First-principles data

Task: estimate the PBEsol result for Zn$_2$HgSeTe$_2$ [No. 156].
Answer: volume 28.2 Å³/atom

Q: What does PET-OMAD-S (machine-learned potential) give for GaAl$_2$Cr$_6$MgAs$_3$ [No. 187] (+1% biaxial strain in the (0001) plane)?
A: The volume is 13.9 Å³/atom.

Q: What does PET-OMAD-S (machine-learned potential) give for Co$_2$IrTiSi$_4$ [No. 6] (at 12 GPa)?
A: The volume is 11.6 Å³/atom.

Task: estimate the LDA result for In$_7$Au$_4$Sb [No. 38] (at 1 GPa).
Answer: volume 22.7 Å³/atom

Task: estimate the PBE result for tridymite-type aluminum phosphate [No. 186] (-1.2% biaxial strain in the (0001) plane).
Answer: volume 17.6 Å³/atom
When unstrained AlPO4 (P3221) is measured, the volume is 12.88 Å³/atom (298 K, diffraction).

Q: What does rigid-ion Morse (force field) give for germanium dioxide [No. 56] (+3% biaxial strain in the (001) plane)?
A: The volume is 17.2 Å³/atom.
As measured, unstrained GeO2 (P42/mnm) has a volume of 9.23 Å³/atom (diffraction).

Task: estimate the PBE result for Pb2HfTiS6 [Pmm2].
Answer: volume 25.9 Å³/atom

Task: estimate the PET-MAD-S 1.6 (machine-learned potential) result for Cu$_3$VTi$_2$ [No. 156] (at 2 GPa).
Answer: volume 13.4 Å³/atom

Q: What does LDA give for ordered Na$_{0.75}$Li$_{0.25}$S [No. 164] (+1.2% biaxial strain in the (0001) plane)?
A: The volume is 19.6 Å³/atom.

Task: estimate the revTPSS result for In2AlP3 [I-4m2].
Answer: volume 23.9 Å³/atom

Q: What does PBE give for NbHfSi [No. 62]?
A: The volume is 17.8 Å³/atom.

Task: estimate the PET-MAD-S 1.6 (machine-learned potential) result for Al$_3$B$_3$N$_5$P [No. 8].
Answer: volume 10.5 Å³/atom

Q: What does r2SCAN give for PtCo [No. 221] (at 6 GPa)?
A: The volume is 13.5 Å³/atom.
When PtCo (P4/mmm) at ambient pressure is measured, the volume is 13.34 Å³/atom (diffraction).

Task: estimate the PBE+D3 result for silver [No. 225].
Answer: volume 16.9 Å³/atom
When it is measured, the volume is 17.06 Å³/atom (diffraction).

Task: estimate the PBEsol result for CdAg$_7$ [No. 65] (+2% biaxial strain in the (010) plane).
Answer: volume 17.1 Å³/atom

Q: What does PBEsol give for TaSiC$_2$ [No. 186] (+1.2% biaxial strain in the (0001) plane)?
A: The volume is 12.4 Å³/atom.

Task: estimate the r2SCAN result for Nb$_2$LiO$_5$ [No. 62].
Answer: volume 13.4 Å³/atom

Q: What does LDA give for antimony selenide [No. 12]?
A: The volume is 25.2 Å³/atom.
Experimentally, Sb2Se3 (Pnma) has a volume of 27.09 Å³/atom (diffraction).

Task: estimate the PBEsol result for FeYSi [No. 129].
Answer: volume 17.1 Å³/atom

Q: What does PBEsol give for Ti$_6$CN$_5$ [No. 10] (+1.5% uniaxial strain along [010])?
A: The volume is 9.5 Å³/atom.

Q: What does PBE give for GaAlN2 [P3m1]?
A: The volume is 11.2 Å³/atom.

Task: estimate the PET-OMAD-S (machine-learned potential) result for ZnCd$_2$Se$_3$ [No. 156].
Answer: volume 26.2 Å³/atom

Q: What does r2SCAN give for L21 InAg$_2$La (+1.5% biaxial strain in the (110) plane)?
A: The volume is 23.6 Å³/atom.
When unstrained InAg2La (Fm-3m) is measured, the volume is 22.90 Å³/atom (diffraction).

Task: estimate the LDA result for ordered W$_{0.5}$Mo$_{0.5}$Te$_2$ [No. 187] (+1.5% biaxial strain in the (0001) plane).
Answer: volume 24.7 Å³/atom

Task: estimate the SevenNet-0 (machine-learned potential) result for NaLaZr2O6 [Imm2] (+2.4% biaxial strain in the (001) plane).
Answer: volume 14.3 Å³/atom

Task: estimate the rVV10 result for greenockite (cadmium sulfide).
Answer: volume 26.3 Å³/atom
In the lab, it shows a volume of 25.12 Å³/atom (diffraction).

Task: estimate the PBE result for beta-tin (-1.6% uniaxial strain along [110]).
Answer: volume 28.2 Å³/atom
In experiments on unstrained Sn (I41/amd), the volume is 27.06 Å³/atom (298 K, diffraction).

Task: estimate the PBE+D3(BJ) result for Mo$_3$WS$_4$Se$_4$ [No. 8].
Answer: volume 18.6 Å³/atom

Task: estimate the rigid-ion Morse (force field) result for TiSi$_3$O$_8$ [No. 12] (+2.25% biaxial strain in the (010) plane).
Answer: volume 9.1 Å³/atom

Task: estimate the SevenNet-0 (machine-learned potential) result for Ni$_8$CoFe$_2$Mn [No. 12] (+2% uniaxial strain along [100]).
Answer: volume 11.2 Å³/atom

Task: estimate the r2SCAN result for geikielite (magnesium titanate) (at 2.5 GPa).
Answer: volume 10.1 Å³/atom
Experiment gives MgTiO3 (R-3) at ambient pressure a volume of 10.26 Å³/atom (diffraction).

Q: What does SevenNet-0 (machine-learned potential) give for Pd2Ni2SiGe3 [Pm] (-3% biaxial strain in the (001) plane)?
A: The volume is 14.5 Å³/atom.